According to optB88-vdW, Al2PSb (P3m1) (on the lattice of Al2PAs) has a calculated band gap of 0.0 eV.
At the hybrid DFT (HSE06) level, a two-dimensional (2D) nanosheet of HfTiS6 (+2% biaxial strain in its plane) shows a calculated band gap of 1.6 eV.
According to DFT (PBEsol), hexagonal ScGaO3 (P63/mmc) has a calculated band gap of 2.8 eV.
At the PBE+D3(BJ) level, rhombohedral MgSiN2 (R3m) shows a calculated band gap of 1.5 eV. In the lab, MgSiN2 (wurtzite-type superstructure, orthorhombic, Pna21) shows a band gap of 5.6 eV (powder, X-ray absorption and emission spectroscopy).
According to DFT (PBEsol), Ga4Al4P7Sb (Pm) has a calculated band gap of 0.4 eV.
According to HSE06@PBE, hexagonal GaN (+1% uniaxial strain along [11-20]) has a calculated band gap of 3.1 eV. In the lab, unstrained GaN (2H, P63mc) shows a band gap of 3.4 eV.
At the HSE06@PBE level, monoclinic MgSnO3 (C2/m) shows a calculated band gap of 3.4 eV. As measured, MgSnO3 (phase not stated) has an optical gap of 3.38 eV (film, direct allowed, spray-deposited from 1:1 Mg:Sn solution, annealed at 500 C, Tauc plot).
According to DFT-LDA, monoclinic Si3CO8 (C2) (+1.5% biaxial strain in the (001) plane, other dimensions held) has a calculated band gap of 5.7 eV.
According to DFT (PBE), tetragonal Pb2SnTiO6 (P4/mmm) (at 12 GPa) has a calculated band gap of 2.5 eV.
At the DFT-LDA level, monoclinic ZrTiSiGe (Pm) (at 9 GPa) shows a calculated band gap of 0.0 eV.
According to GW (G0W0@PBE), orthorhombic HfSnSi2O8 (Immm) has a calculated band gap of 4.6 eV.
At the HSE06@PBE level, a sheet of InS shows a calculated band gap of 2.8 eV.
At the DFT (r2SCAN) level, tetragonal Ca2TiVO6 (P4/mmm) (at 4.5 GPa) shows a calculated band gap of 0.0 eV.
According to AM05, L12 Fe3Ga has a calculated band gap of 0.0 eV.
At the hybrid DFT (HSE06) level, tetragonal zircon BiVO4 (at 6 GPa) shows a calculated band gap of 3.4 eV.
At the DFT (PBE) level, BaLaBi2Sb2 (Cm) shows a calculated band gap of 0.0 eV.
At the hybrid DFT (HSE06) level, wurtzite AlN (P63mc) (+1.6% uniaxial strain along [0001], other dimensions held) shows a calculated band gap of 5.3 eV. Measurements on unstrained AlN (2H, P63mc) find a band gap of 6.2 eV (direct).
At the DFT (PBE) level, monoclinic In6AlN7 (C2/m) (remark: doubtful: the gap is so narrow that the bands may be crossed or inverted) shows a calculated band gap of 0.1 eV.
At the HSE06@PBE level, CaSrSn2O6 (P4/mmm) (at 3 GPa) shows a calculated band gap of 3.6 eV.
According to HSEsol, monoclinic Sn2S3Se (Cm) (P3m1 order) has a calculated band gap of 1.5 eV.
According to r2SCAN+rVV10, Hg2BiCl (R3m) has a calculated band gap of 0.0 eV.
At the HSE06@PBE level, InGaSSe (P-6m2) (+1.5% biaxial strain in the (0001) plane, other dimensions held) shows a calculated band gap of 1.0 eV.
At the PW91 level, trigonal HfTi4Se10 (P-3m1) (-1.2% biaxial strain in the (0001) plane) shows a calculated band gap of 0.0 eV.
At the HSE06@PBE level, Ca3Al2N4 (C2/c) shows a calculated band gap of 4.0 eV.
According to PBE+D3(BJ), 1T-SnSe2 (P-3m1) (at 1 GPa) has a calculated band gap of 0.2 eV. Measurements on SnSe2 (1T layered hexagonal (trigonal), P-3m1) at ambient pressure find a band gap of 1.0 eV (optical absorption).
At the DFT (r2SCAN) level, cubic Y2C3 (I-43d) (+2.25% biaxial strain in the (001) plane) shows a calculated band gap of 0.0 eV. In experiments on unstrained Y2C3 (Pu2C3 type, I-43d), the band gap is 0 eV (a metal, no gap).
At the DFT (PBE) level, orthorhombic YInN2 (Cmmm) shows a calculated band gap of 0.8 eV.
According to DFT (PBEsol), trigonal Hf2WMo3N6 (P3m1) (-0.75% biaxial strain in the (0001) plane) has a calculated band gap of 0.0 eV.
According to TPSS, tetragonal LiFeP (P4/nmm) (+1.5% uniaxial strain along [110]) has a calculated band gap of 0.0 eV.
At the DFT-LDA level, tetragonal BaPbHf2O6 (P4/mmm) (+6.75% shear strain between [110] and [001]) shows a calculated band gap of 3.2 eV.
According to hybrid DFT (HSE06), tetragonal CaZnTi2O6 (P4/mmm) has a calculated band gap of 2.3 eV.
At the hybrid DFT (HSE06) level, Na4Br3Cl (Pm-3m) (at 0.5 GPa) shows a calculated band gap of 5.6 eV.